First-principles data

formula & space group & case & theory & result & observed \\
\hline
rock-salt TiC & - & - & r2SCAN & room-temperature resistivity 12 μΩ·cm & resistivity = 52 μΩ cm (NaCl type, 298 K) \\
rock-salt NaF & - & - & HSE06@PBE & computed bandgap energy 8.4 eV & band gap = 11.5 eV (approximate) \\
GaAs & - & -1.5% strain along [110], no Poisson relaxation & PET-OMat-S (machine-learned potential) & energy relative to the unstrained structure 2.032 meV atom⁻¹; uniaxial stress (tension positive) -1.838 GPa & - \\
BaCdO₂ & P4/mmm, #123 & - & PBE+D3 & average volume per atom 18 Å³ per atom & BaCdO2 (Pnma): volume = 16.86 Å³/atom (diffraction) \\